Computed values

h-ScN (P63/mmc), started as wurtzite | DFT-PBE | energy of formation -1.82 eV/atom; vs measured: ScN (Fm-3m): formation enthalpy = -284.5 kJ/mol (single crystal, 298 K)
Pb<sub>2</sub>TiSnO<sub>6</sub> (Pmm2, No. 25) | DFT-PBE (remark: doubtful: it includes the strain energy of another functional's geometry) | energy of formation -1.77 eV/atom
defect chalcopyrite HgIn<sub>2</sub>Se<sub>4</sub> | DFT-PBE | mean electron mass 0.09 m_e
ZrSiO<sub>4</sub> (F-43m, No. 216) | WC | volume 23.4 Å³/atom; vs measured: ZrSiO4 (I41/amd): volume = 10.93 Å³/atom (diffraction)